| crystal | space group | system | theory | remark | result | experimental value |
|---|---|---|---|---|---|---|
| cubic HgTe | No. 216 | +2.4% [001] uniaxial strain, lateral dimensions fixed | revPBE+D3(BJ) | - | lowest optical phonon at the zone centre (negative if imaginary) 108.4 cm⁻¹ | - |
| HfNbGe2O8 | P-4m2 | at 1.5 GPa | MACE-MPA-0 (machine-learned potential) | - | volume 10.6 Å³/atom | - |
| hexagonal ordered In0.5Ga0.5S0.5Se0.5 | No. 187 | - | r²SCAN+rVV10 | - | formation energy -0.68 eV/atom | - |
| trigonal Mg4Sb2O9 | No. 165 | - | DFT-PBE | without LO-TO splitting | highest zone-center phonon frequency 687 cm-1 | - |
| Al2B4N5Sb | Cm | - | rVV10 | - | mean distance from the Sb site to its first shell of neighbours 2.306 Å | - |
| β-Li3Sb | - | - | DFT-PBEsol | without LO-TO splitting | highest zone-center phonon frequency 344 cm-1 | - |
| monoclinic TiRu3O8 | No. 12 | uniaxially strained by -1% along [001] | DFT (r2SCAN) | - | lattice constant a 9.123 Å; lattice constant b 6.118 Å; lattice constant c 4.503 Å; density 6.331 g/cm³; mean distance to the nearest neighbour 1.939 Å; shortest distance from O to its first shell of neighbours 1.936 Å | - |
| rhombohedral Li2TaPO6 | No. 148 | - | SevenNet-0 (machine-learned potential) | without LO-TO splitting | highest zone-center phonon frequency 950 cm-1 | - |
| karelianite (V2O3) | - | uniaxially strained by -1.2% along [0001] | DFT-PBEsol | - | mean transverse strain 0.482 % | - |
| trigonal ordered Cd0.5Zn0.5S0.5Se0.5 | No. 156 | uniaxially strained by -0.8% along [0001] | DFT-PBEsol | - | mean transverse strain 0.260 % | - |
| tetragonal ordered CsGe0.5Sn0.5Cl3 | No. 123 | - | DFT-PBEsol | without LO-TO splitting | highest zone-center phonon frequency 235 cm-1 | - |
| rock-salt YSb | No. 225 | P = 4.5 GPa | MACE-MPA-0 (machine-learned potential) | - | volume 28.1 Å³/atom | YSb (Fm-3m) at ambient pressure: volume = 29.28 Å³/atom (diffraction) |
| tetragonal PbAlAsSe | No. 123 | - | PET-OMat-S (machine-learned potential) | - | elastic constant C44 18.91 GPa; Poisson's ratio (Hill average) 0.285; longitudinal speed of sound in a polycrystal 3.771 km/s; transverse speed of sound in a polycrystal 2.069 km/s; elastic Debye temperature 236.3 K | - |
| alpha-Ti | P63/mmc | - | DFT (r2SCAN) | - | volume 17.3 Å³/atom | volume = 17.66 Å³/atom (diffraction) |
| orthorhombic ordered SrHf0.5Ti0.5O3 | No. 38 | - | MACE-MPA-0 (machine-learned potential) | - | volume 13.4 Å³/atom | - |
| rhombohedral ordered Mg0.5Cd0.5CuO2 | No. 160 | - | PET-OMat-S (machine-learned potential) | - | elastic constant C44 16.61 GPa; Poisson's ratio (Hill average) 0.397; longitudinal speed of sound in a polycrystal 5.247 km/s; transverse speed of sound in a polycrystal 2.168 km/s; elastic Debye temperature 310.9 K | - |